DFT results

Formula & Space group & Theory & Atomic volume [Å³ per atom] & expt. \\
\hline
FeLi3Ni4O8 & P-1 & r2SCAN+U & 8.8 & - \\
C16H8F6 & C2/c & r2SCAN+rVV10 & 10.2 & - \\
NaO5PTc & C2/c & r2SCAN meta-GGA & 11.5 & - \\
Lu8Te & P-62m & r2SCAN meta-GGA & 28.4 & volume = 28.74 Å³/atom (diffraction) \\